With HSE06@PBE, we obtain for ordered Rb0.5Na0.5F (space group P4/mmm) a calculated band gap of 6.84 eV.
With PET-OMat-S+D3(BJ) (machine-learned potential), we obtain for AlGaN4Y2 (space group Cm) a volume of 14.5 Å³ per atom.
With vdW-DF-C09, we obtain for PdPt5Ga2 (space group I4/mmm) a density of states within about 0.4 eV of the Fermi level of 0.664 states/eV per atom.
With HSEsol, we obtain for zinc on the nickel site in CNiO3 (space group R-3c) (1 in every 8 substituted) a calculated widest gap near the Fermi level of 5.014 eV, a calculated gap between filled and empty levels of 5.014 eV, a net spin moment of the cell of 2 μB and a largest spin moment on one atom of 1.735 μB.
With DFT (PBE), we obtain for nitrogen on the oxygen site in GeO2 (space group I41/amd) (1 in every 20 substituted) a net spin moment of the cell of 0.999 μB and a largest spin moment on one atom of 0.567 μB.
Calculations on a slab cut parallel to the (0001) plane of Ag3Au (approximately 9 Å thick, with Mg on the outermost Ag sites) with DFT (PBEsol) yield a mean distance to the nearest neighbour of 2.844 Å, a height between the outermost atoms of 7.193 Å and a distance from a replaced site to the nearest atom of the rest of the film of 2.827 Å.
With DFT (r2SCAN), we obtain for CuPt-ordered InAs0.5Sb0.5(11-20) surface (t_film = 6.7 Å) an ionization potential of 4.92 eV.
Calculations on indium on the vanadium site in O2V(R) (1 in every 8 substituted) with LAK yield a density of states within about 0.4 eV of the Fermi level of 0.341 states/eV per atom, a spin polarisation near the Fermi level of 99.64 %, a net spin moment of the cell of 6 μB and a largest spin moment on one atom of 1.131 μB.
Calculations on Sb4S3Te3 (space group Cm) with rev-vdW-DF2 (remark: doubtful: it includes the strain energy of another functional's geometry) yield a formation energy of -0.19 eV per atom.
Calculations on antimony on the tellurium site (next to 3 Cd and 1 Mn) in Cd3MnTe4 (space group Pmm2) (1 in every 16 substituted) with PET-OMat-S (machine-learned potential) yield a substitution energy of 1.26 eV.
Calculations on HfS6Zr2(11-20) surface (space group P-3m1) (t_film = 7.0 Å) with DFT (LDA) yield an electron affinity of 5.00 eV.
With DFT (PBE), we obtain for a sheet of 2H-WS2 (space group P63/mmc) (1 layer) an ionization potential of 5.69 eV. In experiments on WS2 (R3m), the ionisation energy is 5.74 eV (film, 1 layer).
With DFT (PBEsol), we obtain for a neutral zinc-on-hafnium antisite in C15 HfZn2 (space group Fd-3m) (24-site supercell) a density of states within about 0.4 eV of the Fermi level of 0.709 states/eV per atom.
Calculations on a neutral tantalum monovacancy in N5Ta4 (space group I4/m) (36-site supercell) with DFT (PBEsol) yield a density of states within about 0.4 eV of the Fermi level of 0.190 states/eV per atom.
With PBEsol+D3(BJ), we obtain for ordered HfS1.5Se0.5 (space group Cm) a volume of 20.9 Å³ per atom.
Calculations on Al3AsInSb3(11-20) surface (space group R3m) (t_film = 8.7 Å) with HSEsol yield an ionization potential of 5.03 eV.
With MACE-MPA-0 (machine-learned potential), we obtain for a neutral silicon monovacancy (site 4 of 4) in C5MoSi4 (space group P3m1) (pure-element reservoirs, 40-atom supercell) a formation energy of 5.27 eV.
Calculations on CoO6ReSr2(100) surface (space group I4/m) (t_film = 8.4 Å) with PBE+U (remark: not the ground state; doubtful) yield a largest spin moment on one atom of 2.617 μB.
With PBE+D3(BJ), we obtain for a two-dimensional crystal of Mo2O8Zr (space group P-3m1) (2-layer-thick film) an electron affinity of 5.64 eV.
Calculations on As3CdHg3Rb (space group Pmm2) with MACE-MPA-0 (machine-learned potential) (remark: doubtful: it relaxed to a cell whose proportions differ from the given one's by over 8%) yield a shear modulus (Hill average) of 7.08 GPa, a Young's modulus (Hill average) of 19.39 GPa, a highest zone-centre vibration of the computed cell of 167.2 cm⁻¹, an energy of mixing from RbHg4As3 and RbCd4As3 in the P4/mmm structure of 19.16 meV/atom, a Poisson's ratio (Hill average) of 0.369 and a longitudinal speed of sound in a polycrystal of 2.107 km/s.
Calculations on a two-dimensional crystal of MoReS4 (space group Pmmn) (1 layer thick) with PBE+D3(BJ) yield a cleavage energy of 0.59 J/m².
With DFT (LDA), we obtain for the (110) surface of thortveitite (O7Sc2Si2) (t_film = 15.2 Å) an electron affinity of 3.58 eV.
Calculations on PbZn3 (space group Pm-3m) with DFT (PBEsol) yield a transverse speed of sound in a polycrystal of 0.827 km/s and an elastic Debye temperature of 105.4 K.
Calculations on a neutral tellurium monovacancy in Mo2S2SeTe (space group P3m1) (pure-element reservoirs, 24-atom supercell) with r2SCAN+rVV10 (remark: doubtful: it includes the strain energy of another functional's geometry) yield a formation energy of 1.54 eV.